ZnS in P6_3mc, (0001) in-plane biaxial strain of +1.5% | MACE-MPA-0 (machine-learned potential) | volume 20.6 Å³/atom; vs measured: unstrained ZnS (8-layer polytype, P63mc): volume = 19.71 Å³/atom (diffraction)
FeCo9 in P-6m2, at 6 GPa | GGA-PBEsol | density of states within about 0.2 eV of the Fermi level 0.941 states/eV per atom | spin polarisation near the Fermi level -54.13 % | largest spin moment on one atom 2.262 μB
VNbCSi in R3m | optB88-vdW | density of states within about 0.2 eV of the Fermi level 0.910 states/eV per atom | mean Fermi velocity 3.417 10⁵ m/s
CsLaNb2O7 in P4/mmm, -1% uniaxial strain along [100] | HSE06@PBE | calculated smallest direct gap 3.755 eV